First-principles data

Be1 Cd1 O2 (space group P3m1, #156), same cell size and shape as BeZnO2 by PBE => calculated band gap 0.00 eV
molybdenum disulfide, free-standing 2D crystal, εxx = +3%, other strain components zero, x ∥ shortest lattice vector by PBEsol => hole mass (harmonic mean over directions) 2.038 m_e, energy relative to the unstrained cell 10.83 meV/atom, uniaxial stress, positive in tension 3.887 N/m
KNaNiF4 (space group I4mm) by PBEsol => volume 13.8 Å³ per atom
MnP-type FeAs (space group Pnma) by SCAN (remark: doubtful) => density of states within about 0.2 eV of the Fermi level 0.075 states/eV per atom
gallium(II) sulfide (space group R3m, #160) by PBE+D3(BJ) => density 3.894 g/cm³, mean distance to the nearest neighbour 2.356 Å, lattice constant a 3.608 Å, lattice constant c 23.09 Å, mean distance from the S site to its 3 nearest neighbours 2.356 Å [expt.: a = 3.601, c = 23.38 Å (3-layer polytype, powder, X-ray diffraction); GaS (P63/mmc): density 3.86 g/cm³ (298 K)]
Al1 C4 Hf6 Si1 (space group P-6m2, #187), same cell size and shape as Ti6AlSiC4 by PBE => mean distance to the nearest neighbour 2.245 Å, mean distance from the Hf site to its first shell of neighbours 2.181 Å
zinc-blende cadmium sulfide by PET-OMat-S (machine-learned potential) => volume 26.1 Å³ per atom [expt.: volume 24.81 Å³/atom (diffraction)]
lead sulfate (space group Pmn21, #31) by PBE => formation energy -1.43 eV per atom [expt.: PbSO4 (II): formation enthalpy -219.5 kcal/mol, or -1.5864 eV/atom (298 K)]
tetragonal zirconium oxysulfide (space group P4/nmm, #129), +1.5% equibiaxial strain in (001), other strain components zero by HSE06@PBE => calculated smallest direct gap 2.017 eV
Ba2 O6 Ti1 Zr1 (space group Amm2, #38), biaxially strained by +2% in the (100) plane by PET-MAD-S 1.6+D3(BJ) (machine-learned potential) => energy relative to the unstrained cell 7.667 meV/atom, mean in-plane stress, positive in tension 4.173 GPa
PbAl2ZrO6 (space group P4/mmm) by MACE-MPA-0 (machine-learned potential) => volume 10.6 Å³ per atom
Ba2 O3 Sr1 (space group P-3m1, #164) by HSE06@PBE => calculated band gap 3.98 eV